crystal	space group	functional	volume [Å³ per atom]	measured
YMgIn	#189	r2SCAN	25	-
NaPtGe3	#107	r2SCAN	20	-
Co2P2O7	#14	r2SCAN+U	11	volume 10.72 Å³/atom (293 K, diffraction)
Sn3Te4	#166	r2SCAN+rVV10	32	-
N	#167	r2SCAN+D4	22	-
SrAgAs	#194	r2SCAN	25	volume 24.55 Å³/atom (diffraction)
AgGaO2	Pna21	r2SCAN	14	volume 13.59 Å³/atom (293 K, diffraction)
CaCoZr(PO4)3	#161	r2SCAN+U	13	-